Simulation summary

LuS in No. 225, with the lattice vectors of YS / r2SCAN / DOS near E_F (about ±0.2 eV) 0.451 states/eV per atom / average Fermi velocity 8.686 10⁵ m/s
GaAuTe2 in No. 166 / PW91 / DOS near E_F (about ±0.2 eV) 0.523 states/eV per atom / average Fermi velocity 8.290 10⁵ m/s
W3Mo5N8 in P-6m2, at 2 GPa / PBEsol / calculated bandgap energy 0.0 eV
ordered Zn0.25Cd0.75Se in No. 121, ε_[110] = -0.8%, uniaxial / PBE+D3(BJ) / lowest optical-branch frequency at the BZ center (negative for an imaginary mode) 30.09 cm-1
NiAs-type TiS, ε_[11-20] = -1.5%, uniaxial / PBEsol / DOS near E_F (about ±0.2 eV) 0.509 states/eV per atom / E(ε) − E(0) 2.015 meV per atom / uniaxial stress (+ tensile, − compressive) -2.815 GPa
L12 Ir3Ta / SevenNet-l3i5 (machine-learned potential) / volume per atom 15 Å³/atom [measured: volume = 14.70 Å³/atom (diffraction)]
Ti4CN3 in No. 12 / PBE / shortest bond length from Ti to its first coordination sphere 2.116 angstrom / longest center-to-vertex distance in the Ti coordination polyhedron 2.152 angstrom
Mg4SeTe3 in P-4m2, +0.75% biaxial strain in the (100) plane / revPBE / calculated direct band gap 2.281 eV
hcp Cd, at 4 GPa / PBEsol / dilatation ΔV/V -5.567 %
ordered Ge0.5Si0.5N in No. 160 / PBE+D3(BJ) / calculated bandgap energy 1.7 eV
HfO2 in Pca21, -0.8% uniaxial strain along [010] / PBE / E(ε) − E(0) 0.790 meV per atom / uniaxial stress (+ tensile, − compressive) -2.579 GPa
In2GaAl3N6 in P3m1 / LDA / D_calc 6.638 g/cm^3 / average nearest-neighbor distance 2.096 angstrom / unit-cell parameter a 3.002 angstrom / lattice parameter c 14.88 angstrom / average In-site bond length (6 nearest neighbors) 2.255 angstrom
Chevrel phase FeMo6Se8 / PBE / DOS near E_F (about ±0.4 eV) 0.621 states/eV per atom / near-E_F spin polarization -15.27 % / maximum spin magnetic moment on a single atom 3.138 μ_B
wurtzite MgO / WC (remark: doubtful: it includes the strain energy of another functional's geometry) / E − E(R-3m) 54.86 meV per atom
AgCsF3 in No. 140, ε_biax = -2.4% in the (100) plane / r2SCAN / volume per atom 17 Å³/atom [measured: unstrained AgCsF3 (I4/mcm): volume = 17.94 Å³/atom (diffraction)]
TiTaO4 in Cmmm / PBE / D_calc 7.071 g/cm^3 / average nearest-neighbor distance 2.018 angstrom / unit-cell parameter a 6.678 angstrom / b-axis lattice constant 6.814 angstrom / lattice parameter c 3.022 angstrom / average Ta-site bond length (6 nearest neighbors) 2.025 angstrom
ordered AlAs0.5Sb0.5 in No. 160, ε_biax = +2% in the (11-20) plane / PET-OMAD-S (machine-learned potential) / E(ε) − E(0) 7.704 meV per atom / ⟨σ_∥⟩ (tension positive) 2.323 GPa
Ga6N5P in No. 8 / MACE-MPA-0 (machine-learned potential) / ΔE_f -0.4 eV per atom
ordered In0.5Ga0.5P in No. 156, +4.5% biaxial strain parallel to (0001), zero out-of-plane strain / PET-OMat-S+D3(BJ) (machine-learned potential) / lowest optical-branch frequency at the BZ center (negative for an imaginary mode) 49.22 cm-1
NbPb2ScO6 in No. 25, ε_biax = -1% in the (010) plane / mBJ / directional harmonic mean hole mass ⟨1/m_h*⟩⁻¹ 0.612 m_0
TaY3O7 in No. 63 / PBEsol / directional harmonic mean hole mass ⟨1/m_h*⟩⁻¹ 1.732 m_0
ScB2N3 in No. 12 / r2SCAN+rVV10 / volume per atom 11 Å³/atom
Pt3ScB in No. 221 / PBE (remark: doubtful: the cell is unstable against strain in DFT) / second-order elastic constant C11 291.1 GPa / second-order elastic constant C12 136.9 GPa / second-order elastic constant C44 -22.20 GPa
MgTe in F-43m / WC / bulk modulus K 36 GPa
Cd2GeZnS4 in No. 38, at 6 GPa / PBE+D3(BJ) / volume per atom 18 Å³/atom
Al4Ni3Pt in No. 146 / MACE-MPA-0 (machine-learned potential) / bulk modulus K 165 GPa
ZrTi4N5 in R-3m / GFN1-xTB (tight binding) / volume per atom 9 Å³/atom
K2PbClF6 in Fm-3m / PET-MAD-S 1.6 (machine-learned potential) / ΔE_f -2.1 eV per atom
HfTiSiGe in No. 25, with the lattice vectors of TiTaSiGe / PBEsol / DOS near E_F (about ±0.2 eV) 0.585 states/eV per atom
InGaTe2 in P63mc / PBE+D3(BJ) (remark: without LO-TO splitting) / highest Γ-point phonon frequency 244 cm-1
TiHfPb2O6 in No. 160 / rev-vdW-DF2 (remark: doubtful: it includes the strain energy of another functional's geometry) / E − E(Pmm2) 0.77 meV per atom
HfNbIr2O8 in C2/m, +1% uniaxial strain along [001] / SevenNet-0 (machine-learned potential) / E(ε) − E(0) 0.254 meV per atom / uniaxial stress (+ tensile, − compressive) 0.681 GPa